DFT results

At the GGA-PBEsol level, Pb substituting for Ga (site 1 of 2) in GaAlN2 in P3m1 (25% Pb) shows an a of 3.190 angstrom, a cell parameter along the c axis of 10.64 angstrom and a per-atom volume change ΔV/V_0 of 7.348 %. At the GGA-PBEsol level, F substituting for O (site 3 of 4) in Mg3ZnO4 in Pmm2 (1 in 16) shows an a of 3.524 angstrom, a cell length b of 4.235 angstrom, a cell parameter along the c axis of 6.094 angstrom, a ⟨d⟩ from the doped site to its 5 NNs of 2.198 angstrom and a per-atom volume change ΔV/V_0 of 2.213 %. According to r²SCAN, LaAl6 in P4/nbm has an a of 5.995 angstrom and a cell parameter along the c axis of 7.992 angstrom. According to GGA-PBEsol, Bi2O2Te in I4/mmm has an a of 3.972 angstrom, a cell parameter along the c axis of 12.63 angstrom, a ρ of 9.626 g/cm3, a mean nearest-neighbor separation of 2.552 angstrom and a minimum nearest-neighbour distance of 2.339 angstrom. Measurements on it find a = 3.98, c = 12.7 Å (tetragonal layered). At the GGA-PBE level, wurtzite MgTe in P6_3mc (-0.5% biaxial strain in the (0001) plane) shows an a of 4.585 angstrom and a cell parameter along the c axis of 7.529 angstrom. Experimentally, unstrained MgTe (wurtzite, P63mc) has a = 4.52, c = 7.33 Å. At the GGA-PBE level, F substituting for O (4-fold site) in Sc2ZnGeO6 in R3 (16.7% F) shows an a of 5.315 angstrom and a ⟨d⟩ from the doped site to its 4 NNs of 2.311 angstrom. According to GGA-PBE, Si2CGe in P6_3mc has an a of 3.465 angstrom and a cell parameter along the c axis of 11.89 angstrom. At the GGA-PBE level, ordered In0.5Ga0.25Al0.25As in Pmm2 shows an a of 4.211 angstrom, a cell length b of 8.422 angstrom, a cell parameter along the c axis of 5.970 angstrom, a ρ of 4.911 g/cm3, a mean nearest-neighbor separation of 2.545 angstrom and an average bond length from As to its 4 closest atoms of 2.583 angstrom. At the GGA-PBEsol level, a Cl dopant on a Se site in ordered Zn0.5Hg0.5S0.5Se0.5 in Pmm2 (12.5% Cl doping, +3% biaxial strain in the (001) plane ({001} in the parent tetragonal cell)) shows an a of 4.137 angstrom, a cell length b of 4.195 angstrom, a cell parameter along the c axis of 5.650 angstrom, a ⟨d⟩ from the doped site to its 4 NNs of 2.774 angstrom and a per-atom volume change ΔV/V_0 of 1.334 %. According to GGA-PBEsol, a P dopant on a C site (site 1 of 3) in Ge2Si3C3Sn2 in P3m1 (1/9 substitution) has an a of 3.646 angstrom, a cell parameter along the c axis of 14.96 angstrom, an avg. dopant–NN distance of 2.228 angstrom and a per-atom volume change ΔV/V_0 of 3.762 %. At the GGA-PBE level, ordered HfSn0.5Ge0.5O4 in Immm shows an a of 6.298 angstrom, a cell length b of 6.774 angstrom, a cell parameter along the c axis of 6.727 angstrom, a ρ of 7.826 g/cm3, a mean nearest-neighbor separation of 1.995 angstrom and an average bond length from Ge to its 6 closest atoms of 1.961 angstrom. At the DFT-LDA level, Mg3ZnS4 in P4/mmm shows an a of 3.603 angstrom, a cell parameter along the c axis of 10.18 angstrom, a ρ of 3.348 g/cm3, a mean nearest-neighbor separation of 2.519 angstrom and a minimum nearest-neighbour distance of 2.500 angstrom. At the GGA-PBE level, Al3AsSb2 in Cm (under -1% of biaxial strain in the (001) plane) shows an a of 7.444 angstrom, a cell length b of 12.73 angstrom and a cell parameter along the c axis of 4.249 angstrom. According to GGA-PBEsol, ordered Sn0.3125Ge0.6875 in Pmm2 has an a of 4.208 angstrom, a cell length b of 16.85 angstrom and a cell parameter along the c axis of 5.954 angstrom. According to rev-vdW-DF2, InSbSeTe2 in R3m has an a of 4.222 angstrom and a cell parameter along the c axis of 29.29 angstrom. According to GGA-PBE, a S dopant on a N site (next to 3 Al and 1 Sc) in ordered Sc0.5Al0.5N in P3m1 (1/18 substitution) has an a of 3.366 angstrom, a cell parameter along the c axis of 5.312 angstrom, a ⟨d⟩ from the doped site to its 4 NNs of 2.417 angstrom and a per-atom volume change ΔV/V_0 of 3.568 %. According to GGA-PBEsol, RuNiSi4 in R-3m has an a of 3.862 angstrom, a cell parameter along the c axis of 19.38 angstrom, a ρ of 5.416 g/cm3, a mean nearest-neighbor separation of 2.352 angstrom and a minimum nearest-neighbour distance of 2.325 angstrom. According to GGA-PBE, CuPt-ordered GaAs0.5Sb0.5 in R3m has an a of 4.235 angstrom, a cell parameter along the c axis of 20.75 angstrom, a ρ of 5.195 g/cm3, a mean nearest-neighbor separation of 2.542 angstrom and a minimum nearest-neighbour distance of 2.488 angstrom. According to GGA-PBEsol, Pd has an a of 3.873 angstrom, a ρ of 12.17 g/cm3, a mean nearest-neighbor separation of 2.739 angstrom and an average bond length from Pd to its 12 closest atoms of 2.739 angstrom. Measurements on it find a = 3.89 Å (cubic) and a density of 12.02 g/cm³ (wrought metal). According to GGA-PBEsol, an Al dopant on a Si site (site 2 of 4) in Ni3IrSi4 in Pm (dopant: Al, 12.5%) has an a of 5.302 angstrom, a cell length b of 3.247 angstrom, a cell parameter along the c axis of 5.829 angstrom, a ⟨d⟩ from the doped site to its 8 NNs of 2.517 angstrom and a per-atom volume change ΔV/V_0 of 0.510 %. At the GGA-PBEsol level, ordered Si0.5Ge0.5 in Iba2 shows an a of 6.769 angstrom, a cell length b of 6.770 angstrom and a cell parameter along the c axis of 6.771 angstrom. At the PBE+D3(BJ) level, Sb4AsTe4Br in Cm shows an a of 19.90 angstrom, a cell length b of 4.195 angstrom, a cell parameter along the c axis of 7.273 angstrom, a ρ of 6.351 g/cm3, a mean nearest-neighbor separation of 2.915 angstrom and a β (conventional cell) of 97.09 deg. According to GGA-PBEsol, a Se dopant on an I site (site 1 of 3) in CsGeBrI2 in Pmm2 (dopant: Se, 12.5%) has an a of 5.566 angstrom, a cell length b of 8.069 angstrom, a cell parameter along the c axis of 8.293 angstrom, a ⟨d⟩ from the doped site to its 2 NNs of 2.518 angstrom and a per-atom volume change ΔV/V_0 of -3.124 %. According to GGA-PBEsol, NaMgAs in P4/nmm has an a of 4.378 angstrom, a cell parameter along the c axis of 7.120 angstrom, a ρ of 2.974 g/cm3, a mean nearest-neighbor separation of 2.775 angstrom and a minimum nearest-neighbour distance of 2.683 angstrom. In the lab, it shows a = 4.417, c = 7.13 Å (diffraction). At the GGA-PBEsol level, a Ge dopant on a Si site (12-fold site) in C49 TiSi2 (dopant: Ge, 5%) shows an a of 3.523 angstrom, a cell length b of 13.40 angstrom, a cell parameter along the c axis of 3.561 angstrom, a ⟨d⟩ from the doped site to its 12 NNs of 2.772 angstrom and a per-atom volume change ΔV/V_0 of 0.634 %. At the GGA-PBE level, NiCuAl2 in P4/mmm shows an a of 2.922 angstrom and a cell parameter along the c axis of 5.943 angstrom. At the GGA-PBEsol level, an As dopant on a Ge site in ordered Ca2Si0.5Ge0.5 in P4/mmm (1/4 substitution) shows an a of 5.010 angstrom, a cell parameter along the c axis of 7.092 angstrom, a ⟨d⟩ from the doped site to its 8 NNs of 3.115 angstrom and a per-atom volume change ΔV/V_0 of -1.060 %. At the rev-vdW-DF2 level, LiFeI4 in C2/m shows an a of 13.48 angstrom, a cell length b of 3.998 angstrom, a cell parameter along the c axis of 7.023 angstrom, a ρ of 5.118 g/cm3, a mean nearest-neighbor separation of 2.767 angstrom and a β (conventional cell) of 102.1 deg. According to GGA-PBEsol, Zn substituting for Pt in L12 NiPt3 in Pm-3m (16.7% Zn) has an a of 3.800 angstrom, a ⟨d⟩ from the doped site to its 12 NNs of 2.687 angstrom and a per-atom volume change ΔV/V_0 of -1.972 %. At the r²SCAN level, LaCuOTe in P4/nmm shows an a of 4.176 angstrom and a cell parameter along the c axis of 9.375 angstrom. Experimentally, it has a = 4.178 Å (single crystal, 153 K, single-crystal X-ray diffraction). According to DFT-LDA, a La dopant on a Mg site (site 2 of 2) in MgZn2O3 in Cm (1/6 substitution) has an a of 11.79 angstrom, a cell length b of 3.277 angstrom, a cell parameter along the c axis of 7.666 angstrom, a ⟨d⟩ from the doped site to its 4 NNs of 2.246 angstrom and a per-atom volume change ΔV/V_0 of 4.205 %. At the r²SCAN level, an In dopant on a Cu site (site 2 of 2) in MgCuO2 in P2_1/m (1/8 substitution) shows an a of 7.456 angstrom, a cell length b of 2.896 angstrom, a cell parameter along the c axis of 7.470 angstrom, a ⟨d⟩ from the doped site to its 4 NNs of 2.126 angstrom and a per-atom volume change ΔV/V_0 of 0.810 %.